Calculated properties

orthorhombic trititanium pentoxide (Ti3O5) (space group Cmcm, no. 63), (001) facet, 5.0 Å thick | DFT-PBE | net magnetic moment μ: 0.00 Bohr magnetons per atom
2H-SSeW (space group P6_3mc, no. 186), sheet, 2 layers thick | HSE06@PBE (remark: doubtful) | E_vac − E_VBM: 4.50 eV
trigonal Al2GaSb3 (11-20) (space group P3m1, no. 156), 10.9 Å thick | DFT-PBEsol | surface energy per unit area: 0.61 J m⁻²
1T-HfS2 (space group P-3m1), sheet, 5 layers | PBE+D3(BJ) | energy of cleavage: 0.42 J m⁻²
orthorhombic C3HfNbTa (010) (space group Imm2, no. 44), 11.2 Å thick | DFT (r2SCAN) | average nearest-neighbor distance: 2.191 Å | extent of the slab's atomic coordinates along the surface normal: 9.108 Å | minimum distance between any two atoms: 2.082 Å
rhombohedral CSi3 (11-20) (space group R3m, no. 160), 16.5 Å thick | DFT-PBE | density of states within about 0.2 eV of the Fermi energy: 0.214 states/eV per atom
Li2MgMn3O8 (space group R-3m), neutral Li vacancy, 28-atom cell | DFT-PBE | total spin moment per cell: 17 Bohr magnetons | largest on-site spin moment: 2.834 Bohr magnetons
orthorhombic ordered In0.5Ga0.5P0.25Sb0.125As0.625 (space group Fmm2, no. 42) | DFT-PBE | mean atomic volume: 26.6 Å^3/atom
InGa2AlO6 (space group R3), neutral Al vacancy, 40-atom cell, from the pure elements | DFT-PBE (remark: doubtful: it includes the strain energy of another functional's geometry) | E_form: 12.04 eV
W3MoSe4Te4 (space group P3m1) | optB88-vdW | calculated widest band gap in the vicinity of the Fermi level: 0.419 eV | calculated E_LUMO − E_HOMO: 0.419 eV
monoclinic ordered Si0.5Ge2.5N4 (space group Pm, no. 6), germanium-site aluminum (site 5 of 5), 1-in-10 replacement | DFT (r2SCAN) | calculated widest band gap in the vicinity of the Fermi level: 2.702 eV | calculated E_LUMO − E_HOMO: 0.000 eV
rhombohedral ordered AlP0.5As0.5 (space group R3m, no. 160) | DFT-PBE | lattice parameter along the a axis: 3.973 Å | c lattice constant: 38.91 Å
aragonite-type lead carbonate (010), 7.9 Å thick | MACE-MPA-0 (machine-learned potential) | surface energy per unit area: 0.34 J m⁻²
tetragonal B2Te5 (100) (space group I4/m, no. 87), 7.6 Å thick | PBEsol+D3(BJ) (remark: doubtful: it includes the strain energy of another functional's geometry) | surface energy per unit area: 0.55 J m⁻²
SnPbSi3Ge5 (space group Cm) | LAK | formation energy: 0.14 eV atom⁻¹
BiSb3Te6, tellurium-site iodine (site 5 of 6) in a sheet, 1-in-12 replacement | DFT-PBEsol (remark: doubtful) | work function: 4.29 eV
rocksalt manganese(II) oxide | optB88-vdW (remark: not the ground state) | formation energy: -1.53 eV atom⁻¹; vs expt.: formation enthalpy -385.1 kJ/mol (cubic, 298 K)
rhombohedral InSeTeY (11-20) (space group R3m, no. 160), 8.4 Å thick | hybrid DFT (HSE06) | calculated band gap: 1.31 eV
NbS2Te2W, niobium-site tantalum in a sheet, 25% Ta doping | DFT (r2SCAN) (remark: doubtful) | work function: 4.90 eV
monoclinic B2C3Th3 (110) (space group P2/m, no. 10), 13.0 Å thick | DFT-PBEsol | average nearest-neighbor distance: 2.021 Å | extent of the slab's atomic coordinates along the surface normal: 11.02 Å | minimum distance between any two atoms: 1.448 Å
trigonal BaCd2P2 (11-20) (space group P-3m1, no. 164), 8.9 Å thick | HSE06@PBE | calculated band gap: 1.35 eV; vs expt.: bulk BaCd2P2 (P-3m1): band gap 1.46 eV (powder, photoluminescence)
R8 germanium, substitutional gallium dopant (site 2 of 2), 1-in-32 replacement | DFT-PBE | lattice parameter along the a axis: 9.981 Å | c lattice constant: 5.981 Å | average bond length at the dopant site (4 nearest neighbors): 2.521 Å | volumetric strain based on volume per atom: -0.337 %
magnesium sulfide (MgS), (001) film, ≈10-Å-thick layer | DFT (r2SCAN) | E_vac − E_VBM: 5.86 eV
hexagonal tungsten disulfide (WS2) (space group P6_3/mmc, no. 194) | PBE+D3(BJ) | mean atomic volume: 17.4 Å^3/atom; vs expt.: volume 17.68 Å³/atom (diffraction)
monoclinic Au3Pt (010) (space group C2/m, no. 12), 4.3 Å thick | RPBE | density of states within about 0.2 eV of the Fermi energy: 0.494 states/eV per atom
θ-alumina (100), 11.6 Å thick | DFT (LDA) | CBM depth below vacuum: 3.20 eV; vs expt.: Al2O3 (phase not stated): electron affinity 1.92 eV
Pb3CGe2 (space group F222) | PBEsol+D3 | density of states within about 0.4 eV of the Fermi energy: 0.270 states/eV per atom
tetragonal CdSnTe4Tl2 (100) (space group I-42m, no. 121), 8.7 Å thick | r2SCAN+rVV10 | CBM depth below vacuum: 4.32 eV
CaCd2C3N6 (space group C2/m) | DFT (LDA) | calculated band gap: 2.55 eV
monoclinic ordered Zr0.5Ti0.5Si (010) (space group P2_1/m, no. 11), 5.6 Å thick | DFT-PBE | density of states within about 0.2 eV of the Fermi energy: 0.530 states/eV per atom
dhcp aluminum | DFT-PBEsol | lattice parameter along the a axis: 2.824 Å | c lattice constant: 9.403 Å | ρ: 2.760 g/cm^3 | average nearest-neighbor distance: 2.824 Å | minimum distance between any two atoms: 2.824 Å; vs expt.: Al (phase not stated): density 2.7 g/cm³ (4.2 K, 99.7% purity)
cesium hexachlorogermanate (Cs2GeCl6), (111) film, ≈11-Å-thick layer | hybrid DFT (HSE06) | E_vac − E_VBM: 7.50 eV